DFT results

Cs₂GeClBr₃ in No. 71 by rSCAN → average volume per atom 37.5 Å³/atom
intermetallic MoAu₅ in No. 10 by DFT (PBEsol) → formation energy from the elements 0.25 eV atom⁻¹
Ti₂Si₂MoC₅ in No. 156, P3m1-ordered, unlike-pair fraction 12% by HSE12 (remark: doubtful: it includes the strain energy of another functional's geometry) → energy per atom referenced to the P3m1-ordered phase with 25% unlike pairs 19.19 meV per atom
intermetallic Co₂Ag₂Ir₃ in No. 8 by HSE06 hybrid DFT (remark: doubtful: it relaxed to a cell whose proportions differ from the given one's by over 8%) → total magnetic moment per atom 0.88 μ_B/atom
YSc3O6 in R-3 by r2SCAN meta-GGA → average volume per atom 13.2 Å³/atom
ZnS in P3m1 by r2SCAN meta-GGA → theoretical band-gap energy 2.71 eV [lab value: ZnS (phase not stated): band gap = 3.6 eV (bulk)]
scandium copper germanide Sc₂CuGe₃ in No. 187 by PET-OMAD-S (machine-learned potential) → Hill-averaged shear modulus GH 21.08 GPa, E_VRH 57.83 GPa, isotropic Poisson ratio (VRH) 0.372, speed of sound (longitudinal, polycrystalline) 4.120 km/s, speed of sound (shear waves, polycrystal) 1.861 km/s, ΘD (elastic) 243.5 K
Li in I4/mmm by DFT (PBEsol) → mass per unit volume 0.575 g/cc, mean NN distance 3.018 Å, a-axis length 3.120 Å, lattice parameter c 4.117 Å [lab value: Li (bc cubic, Im-3m): density = 0.534 g/cm³ (293 K)]
rhombohedral S in R-3, +0.75% biaxial strain in the (0001) plane by r2SCAN+D3(BJ) → average volume per atom 23.3 Å³/atom [lab value: unstrained S (R-3): volume = 23.56 Å³/atom (183 K, diffraction)]
intermetallic AgCuCd₄ in No. 12 by PET-OMat-S (machine-learned potential) → Hill-averaged shear modulus GH 13.73 GPa, E_VRH 38.48 GPa, isotropic Poisson ratio (VRH) 0.402, speed of sound (longitudinal, polycrystalline) 3.054 km/s, speed of sound (shear waves, polycrystal) 1.238 km/s, ΘD (elastic) 155.9 K
tin vanadium oxide SnV₂O₆ in No. 15, using the SnNb₂O₆ cell parameters by DFT (PBEsol) → median optical excitation energy 3.323 eV
Ti₄C₂PSe in No. 187 by r2SCAN meta-GGA → elastic tensor component C33 366.2 GPa, elastic tensor component C44 161.6 GPa, isotropic Poisson ratio (VRH) 0.205, speed of sound (longitudinal, polycrystalline) 8.363 km/s, speed of sound (shear waves, polycrystal) 5.095 km/s, ΘD (elastic) 712.6 K
Ti₃TaC₂Ge₂ in No. 25 by PET-OMat-S (machine-learned potential) → Hill-averaged shear modulus GH 59.29 GPa, E_VRH 156.2 GPa, isotropic Poisson ratio (VRH) 0.317, speed of sound (longitudinal, polycrystalline) 5.582 km/s, speed of sound (shear waves, polycrystal) 2.889 km/s, ΘD (elastic) 395.5 K
Cu₃AsS₄ in No. 7 by PET-OMat-S (machine-learned potential) → average volume per atom 18.6 Å³/atom [lab value: Cu3AsS4 (Pmn21): volume = 18.27 Å³/atom (diffraction)]
SiSe₂ (silicon diselenide) in No. 164 by HSE06+D3(BJ) → theoretical band-gap energy 1.11 eV [lab value: SiSe2 (phase not stated): band gap = 2.4 eV]
AgCuAs₂O₄ in No. 1 by HSE06 hybrid DFT → theoretical band-gap energy 3.39 eV
C₁₁H₇N in No. 4, at 1.5 GPa by rVV10 (remark: doubtful: the cell isn't fully relaxed) → theoretical band-gap energy 2.34 eV
PuB₁₂ (plutonium dodecaboride) in No. 225 by HSE06 hybrid DFT → DOS within ~0.4 eV of EF 0.103 states/eV per atom, spin polarization near EF 15.33 %, highest spin magnetic moment among all atomic sites 4.322 μ_B
θ-CuAl₂ in No. 140, (100) in-plane biaxial strain of +1.2% by r2SCAN meta-GGA → average volume per atom 14.6 Å³/atom [lab value: unstrained CuAl2 (I4/mcm): volume = 14.96 Å³/atom (diffraction)]
intermetallic Co₃AgAl₄ in No. 156 by rVV10 (remark: without LO-TO splitting) → highest Γ-point phonon frequency 340 cm⁻¹
barium strontium indium oxide BaSrIn₄O₈ in No. 6 by DFT (PBEsol) → effective mass of electrons 0.31 m_0
Al₄InSb₂As₃ in No. 119 by HSE06 hybrid DFT → speed of sound (shear waves, polycrystal) 2.890 km/s, ΘD (elastic) 320.9 K
Sc₂AsSb in No. 166, P2/m-ordered, unlike-pair fraction 50% by MACE-MPA-0 (machine-learned potential) → average volume per atom 23.0 Å³/atom
intermetallic Sr₁₂Ag₂AlIn in No. 65 by r2SCAN meta-GGA → theoretical band-gap energy 0.00 eV
intermetallic Pt₃AgCu₄ in No. 25, uniaxial strain ∥ [010]: -1% by PET-MAD-S 1.6 (machine-learned potential) → strain-induced change in total energy 0.324 meV per atom, σ_uniaxial (tensile > 0) -0.750 GPa
intermetallic YHg₂Al₂ in No. 139 by GAM → lowest zone-center optical phonon frequency (negative if imaginary) 52.10 cm⁻¹
3R-copper scandium oxide by SevenNet-l3i5 (machine-learned potential) → Hill-averaged shear modulus GH 39.51 GPa, E_VRH 107.6 GPa, elastic tensor component C11 177.4 GPa, elastic tensor component C12 68.92 GPa, elastic tensor component C13 96.61 GPa, elastic tensor component C33 369.6 GPa
intermetallic Cr₃Zn in No. 65 by r2SCAN meta-GGA → DOS within ~0.2 eV of EF 0.573 states/eV per atom, Fermi velocity averaged over the Fermi surface 3.763 10⁵ m/s
CaAl2 in R-3m by HSE06 hybrid DFT (remark: doubtful) → Fermi velocity averaged over the Fermi surface 9.876 10⁵ m/s
Ti2NbVO8 in Pmmm by BLYP → total magnetic moment per atom 0.14 μ_B/atom
magnesium manganese silicide MgMnSi in No. 129, uniaxial strain ∥ [001]: +2.4% by DFT-LDA → theoretical band-gap energy 0.00 eV
In5Ga3Te4Se4 in P3m1, at 2 GPa by HSE06+D3 → a-axis length 4.009 Å, lattice parameter c 33.13 Å, mass per unit volume 5.796 g/cc, mean NN distance 2.630 Å, minimum distance from In to its nearest neighbors 2.594 Å, longest In–X distance (X = first-shell neighbor) 2.767 Å